1. 3C-SiC (space group F-43m), -3% biaxial strain in the (111) plane: PBE0@PBE theoretical band gap 2.70 eV; vs experimental value: unstrained SiC (3C, F-43m): band gap 2.39 eV (298 K)
2. Ni3IrGe2Si2 (space group I4mm), -2% uniaxial strain along [110]: CHGNet 0.3.0 (machine-learned potential) volume 13.1 Å³ per atom
3. pyrite-type MgTe₂, biaxially strained by +0.75% in the (111) plane: HSE06@PBE theoretical band gap 1.79 eV
4. trigonal HfTe₂ (space group P3̄m1), under uniaxial strain of -4.5% in the [11̄00] direction: r²SCAN+rVV10 (remark: without LO-TO splitting) highest zone-center phonon 187 cm⁻¹
5. tetragonal BrCl₄Na₅ (space group I4/mmm), at the lattice parameters of Ag₅Cl₄Br: r2SCAN meta-GGA theoretical smallest direct gap 5.730 eV
6. tetragonal Ag₂Al₂CuIr (space group P4̄m2): DFT (PBE) (remark: doubtful: it includes the strain energy of another functional's geometry) formation energy -0.07 eV per atom
7. trigonal Mo₂Se₃Te (space group P3̄m1): DFT-LDA electron effective mass 0.66 electron masses
8. orthorhombic AuFeOTe (space group Cmme): r2SCAN meta-GGA magnetic moment 0.00 μB per atom
9. rhombohedral BaN₂Si (space group R3m), at the lattice parameters of PbSiN₂: PBE+D3(BJ) (remark: without LO-TO splitting) highest zone-center phonon 1003 cm⁻¹
10. rhombohedral MnN₂V (space group R3̄m), under uniaxial strain of -1% in the [112̄0] direction: DFT (PBE) mean transverse strain 0.250 %
11. hexagonal AlGaIn₂Se₆ (space group P6̄m2): MACE-MPA-0 (machine-learned potential) lowest optical phonon at the zone centre (negative if imaginary) -81.91 cm⁻¹
12. trigonal GaN₂Sc (space group P3m1), biaxially strained by +2% in the (112̄0) plane: LAK theoretical smallest direct gap 2.594 eV
13. Ba2CrAsO6 (space group Fm-3m): PBE+U largest spin moment on one atom 2.890 μB
14. hexagonal Ag₃Br₂Cl (space group P6̄m2): DFT (PBEsol) formation energy -0.37 eV per atom
15. cubic B₆La (space group Pm3̄m), at 4 GPa: r2SCAN meta-GGA lowest optical phonon at the zone centre (negative if imaginary) 200.3 cm⁻¹
16. La2CrO6 (space group I-42m), on the lattice of La2MoO6: DFT (PBEsol) (remark: doubtful) theoretical smallest direct gap 2.603 eV; vs experimental value: unstrained La2CrO6 (C2/c): band gap 2.39 eV (powder, diffuse reflectance absorption edge)